DFT results

Experimentally, C52H32N6 (P-1) at ambient pressure has a volume of 10.63 Å³/atom (295 K, diffraction). r2SCAN+D3(BJ) predicts that C$_{52}$H$_{32}$N$_6$ (P$\bar{1}$) (at 1.5 GPa) (remark: doubtful: the cell isn't fully relaxed) has a volume of 9.2 Å³ per atom.
MACE-MPA-0 (machine-learned potential) gives IrO$_3$ (iridium trioxide) (R$\bar{3}$c) ((11$\bar{2}$0) plane strained biaxially by +2%) an energy relative to the unstrained cell of 6.236 meV/atom and a mean in-plane stress, positive in tension of 4.243 GPa.
HSEsol predicts that Lu2Cu2S5 (P42/m) has a calculated band gap of 0.00 eV.
r²SCAN gives Bi2RuTiO6 (C2/m) a volume of 12.7 Å³ per atom.
PBEsol gives MgZnAg$_4$Si$_2$S$_8$ (Amm2) a volume of 20.6 Å³ per atom.
MACE-MPA-0 (machine-learned potential) predicts that Sc$_2$CoNiO$_6$ (P2$_1$/c) has a lowest optical phonon at the zone centre (negative if imaginary) of 91.77 cm⁻¹.
WC predicts that CrMn$_2$Pt (Fm$\bar{3}$m) (in the CrMn$_2$Co lattice) (remark: doubtful) has a density of states within about 0.2 eV of the Fermi level of 1.139 states/eV per atom, a mean Fermi velocity of 2.064 10⁵ m/s, a spin polarisation near the Fermi level of 17.63 % and a largest spin moment on one atom of 3.045 μB.
r²SCAN gives L12 Ni$_3$Sn (Pm$\bar{3}$m) ((001) plane strained biaxially by -1%) a mean Fermi velocity of 1.559 10⁵ m/s, an energy relative to the unstrained cell of 2.167 meV/atom and a mean in-plane stress, positive in tension of -2.738 GPa.
PBEsol gives LiNbS$_3$ (R$\bar{3}$) (remark: doubtful) a mean electronic relative permittivity of 12.62 and a long-wavelength refractive index (mean over directions) of 3.553.
PBEsol gives In$_8$As$_3$Sb$_5$ (R3m) a volume of 32.2 Å³ per atom.
r²SCAN gives KNaPo (P4/nmm) a median energy of the optical transitions of 4.725 eV.
r²SCAN predicts that LuCoGaO$_4$ (Cm) (at 3 GPa) has an electron effective mass of 0.40 electron masses.
r2SCAN+rVV10 predicts that AuI₃Zn (C2/m, #12) (at the lattice parameters of InZnI₃) (remark: doubtful: a control may not isolate what it is meant to, or may not be quite as described) has a calculated smallest direct gap of 2.660 eV.
HSE06 gives beta-NiMn (+2% axial strain along [001] at fixed cross-section) a magnetic moment of 2.50 μB per atom.
LDA gives Pb$_2$ZnF$_6$ (I4/mmm) a volume of 12.9 Å³ per atom.
PBEsol predicts that FeCdSi5 (Ama2) has a density of states within about 0.4 eV of the Fermi level of 0.485 states/eV per atom.